* IrNb (Pmma): r²SCAN net magnetic moment 0.00 μB per atom
* Al2Hf5C3 (R-3m): r²SCAN resistivity at 300 K 19.4 μΩ cm
* TiMgN2 (P2/c), temperature: 300: HSE06 lattice thermal conductivity along c at 300 K by the Boltzmann equation in HSE06 8.15 W/(m K)
* AlCoFe6 (P4/mmm): Meep, on r²SCAN wire-grid extinction ratio at 248 nm 19.8 dB, wire-grid transmittance at 248 nm 45 %
* Mg3NF3 (Pm-3m), temperature: 300, grain: 20: GGA-PBEsol lattice thermal conductivity along c at 300 K by the Boltzmann equation in PBEsol 16.74 W/(m K)
* EuMnSbF (P4/nmm): r²SCAN density 6.75 g/cm³, energy above competing phases -50 meV/atom, cohesive energy 4.21 eV/atom
* orthorhombic AlLuO3, temperature: 300, mass of: Lu, mass: 40.0: Boltzmann equation in r²SCAN, with Lu's mass set to 40 share of the lattice thermal conductivity that is tunnelling between modes at 300 K by the Boltzmann equation in r2SCAN, with one element's mass changed 5.00 %, share of the heat-carrying phonons' scattering that is by four-phonon collisions at 300 K by the Boltzmann equation in r2SCAN, with one element's mass changed 5.0 %, free path beyond which half of the heat is carried at 300 K by the Boltzmann equation in r2SCAN, with one element's mass changed 42.0 nm, lattice thermal conductivity along a at 300 K by the Boltzmann equation in r2SCAN, with one element's mass changed 12.28 W/(m K), lattice thermal conductivity along b at 300 K by the Boltzmann equation in r2SCAN, with one element's mass changed 14.44 W/(m K), lattice thermal conductivity along c at 300 K by the Boltzmann equation in r2SCAN, with one element's mass changed 14.03 W/(m K)
* Ir5Y6 (Immm), (001) surface, another cut: r²SCAN+rVV10 surface energy 1.62 J/m²
* Sn2MgO5 (Cmcm): a fit to the RPA's screening (on r²SCAN's bands) inverse range of the screening 1.36 Å⁻¹
* NiMn3Hf2 (P6_3/mmc): r²SCAN shear modulus 85 GPa, Young's modulus 205 GPa
* ZrNbSb (I4/mmm): Meep, on r²SCAN wire-grid extinction ratio at 365 nm 23.2 dB, wire-grid transmittance at 365 nm 66 %
* ErLi3I6 (C2): r²SCAN+rVV10 density 4.85 g/cm³, energy above competing phases 2 meV/atom
* Cu3IrMg2 (R-3m), (01-15) surface: r²SCAN work function 4.22 eV
* Ga2Sr4O7 (P2_1/c): MPB, on r²SCAN with the gap of HSE06 shortest wavelength at which a waveguide's dispersion is anomalous 656 nm
* PdTbAs (Pnma), gap: HSE06, wavelength: 193, period: 100, width: 30, height: 150: Meep, on r²SCAN wire-grid extinction ratio at 193 nm 26.4 dB, wire-grid transmittance at 193 nm 28 %
* K2ZnSi2O6 (C2221), (110) surface: r²SCAN surface energy 0.69 J/m²
* MoB3 (R-3m): r²SCAN spin polarisation of the current, negative for the minority spin 0.00 %, lowest plasma frequency of any direction 2.96 eV, highest plasma frequency of any direction 3.00 eV, resistivity times mean free path 31.3 10⁻¹⁶ Ω m², resistivity times mean free path, along the best axis 30.4 10⁻¹⁶ Ω m², resistivity times mean free path, along the worst axis 33.3 10⁻¹⁶ Ω m²
* Ca2PdGe3 (P6/mmm): r²SCAN formation energy -0.75 eV per atom
* NiMg3O4 (Pm-3m): r²SCAN lowest optical vibration at Γ 225 cm⁻¹
* InMoO3 (P-1), temperature: 300: Boltzmann equation in PET-OMat, on a structure that the potential relaxed and DFT didn't mean width of the phonons, as a share of their frequency, at 300 K by the Boltzmann equation in a learned potential 3.28 %, share of the lattice thermal conductivity that is tunnelling between modes at 300 K by the Boltzmann equation in a learned potential 14.46 %, share of the heat-carrying phonons' scattering that is by four-phonon collisions at 300 K by the Boltzmann equation in a learned potential 14.8 %, free path beyond which half of the heat is carried at 300 K by the Boltzmann equation in a learned potential 20.3 nm
* AlCd2AgS4 (I-42m): DD-RSH-CAM with spin-orbit coupling computed excess of the least direct gap over the band gap by DD-RSH-CAM 0.03 eV
* weberite-type Ca2Sb2O7: r²SCAN+U density 5.17 g/cm³, energy above competing phases -81 meV/atom
* Ga2Sc7Te2 (C2/m): GGA-PBEsol volume 21.9 Å³ per atom
* CrSc3O6 (R-3), (11-23) surface: r²SCAN ionization potential 4.74 eV
* NiWO4 (P2/c), temperature: 300, mass of: W, mass: 59.0: Boltzmann equation in r²SCAN, with W's mass set to 59 (remark: without scattering by spins) lattice thermal conductivity along b at 300 K by the Boltzmann equation in r2SCAN, with one element's mass changed 8.62 W/(m K), lattice thermal conductivity along c at 300 K by the Boltzmann equation in r2SCAN, with one element's mass changed 14.25 W/(m K)
* Mg3MoN4 (Pmn21): HSE06 computed least direct gap 4.41 eV, density 3.67 g/cm³, energy above competing phases -42 meV/atom
* ordered Mg0.4Zn0.6Se0.2S0.8 (I-4m2), (118) surface: r²SCAN surface energy 0.61 J/m²
* LaBaF5 (C2/c), (041) surface: r²SCAN surface energy 0.49 J/m²
* Ti2CN (R-3m): r²SCAN, harmonic lowest optical phonon at Γ (negative if imaginary) by r2SCAN 222 cm⁻¹, highest phonon at Γ without the LO shift by r2SCAN 715 cm⁻¹, lowest phonon among the waves that double the cell (negative if imaginary) by r2SCAN 156 cm⁻¹, most imaginary phonon (negative, or 0 if there is none) by r2SCAN 0 cm⁻¹, top of the phonon spectrum by r2SCAN 717 cm⁻¹, mean phonon frequency by r2SCAN 423 cm⁻¹
* wurtzite GaP (P6_3mc): HSE06 volume 20.4 Å³ per atom [experiment: GaP (F-43m): volume = 20.24 Å³/atom (diffraction)]
* TiCo7 (Fm-3m): r²SCAN computed band gap 0.00 eV
* Ba2RhAu (Amm2): r²SCAN+rVV10 density 7.95 g/cm³, energy above competing phases 37 meV/atom, cohesive energy 3.94 eV/atom, states at Fermi level 0.21 per eV per atom